First-principles data

## YNiSb (space group F-43m, No. 216), under 1.5 GPa
PET-OMat-S (machine-learned potential) results
mean lattice thermal conductivity at 300 K: 8.876 W/(m K)
mean lattice thermal conductivity at 300 K with a single isotope of each element: 9.134 W/(m K)
experiment: YNiSb (F-43m) at ambient pressure: thermal conductivity 2.3 W/(m K) (300 K, lattice part)

## Al2BP3 (space group P3m1), -1.6% biaxial strain in the (0001) plane
PET-OMat-S (machine-learned potential) results
mean lattice thermal conductivity at 300 K: 35.73 W/(m K)
lattice thermal conductivity across the c axis at 300 K: 36.08 W/(m K)
lattice thermal conductivity along the c axis at 300 K: 35.03 W/(m K)
mean lattice thermal conductivity at 300 K with a single isotope of each element: 35.89 W/(m K)

## zinc-blende ZnS (space group F-43m)
PET-MAD-S 1.6 (machine-learned potential) results
mean lattice thermal conductivity at 300 K: 46.46 W/(m K)
mean lattice thermal conductivity at 300 K with a single isotope of each element: 53.91 W/(m K)
experiment: thermal conductivity 27 W/(m K) (300 K)

## frankdicksonite (barium fluoride)
PET-OMat-S+D3(BJ) (machine-learned potential) results
mean lattice thermal conductivity at 300 K: 6.920 W/(m K)
mean lattice thermal conductivity at 300 K with a single isotope of each element: 6.936 W/(m K)
experiment: thermal conductivity 0.109 W/(cm K) (single crystal, 305 K)

## ordered In0.5Al0.5N (space group R3m, No. 160), (0001) plane strained biaxially by +1.6%
PET-OMAD-S (machine-learned potential) results
mean lattice thermal conductivity at 300 K: 61.47 W/(m K)
lattice thermal conductivity across the c axis at 300 K: 64.58 W/(m K)
lattice thermal conductivity along the c axis at 300 K: 55.23 W/(m K)
mean lattice thermal conductivity at 300 K with a single isotope of each element: 62.01 W/(m K)

## zinc-blende boron antimonide
DFT (PBEsol) results
remark: doubtful
mean lattice thermal conductivity at 300 K: 360.2 W/(m K)
mean lattice thermal conductivity at 300 K with a single isotope of each element: 611.8 W/(m K)

## hafnium nickel tin half-Heusler, (001) plane strained biaxially by +2.4%
PET-OMAD-S (machine-learned potential) results
mean lattice thermal conductivity at 300 K: 12.32 W/(m K)
lattice thermal conductivity across the c axis at 300 K: 11.48 W/(m K)
lattice thermal conductivity along the c axis at 300 K: 14.00 W/(m K)
mean lattice thermal conductivity at 300 K with a single isotope of each element: 12.61 W/(m K)
experiment: unstrained HfNiSn (F-43m): thermal conductivity 12 W/(m K) (300 K); unstrained HfNiSn (half-Heusler, F-43m): thermal conductivity 6.7 W/(m K) (298 K)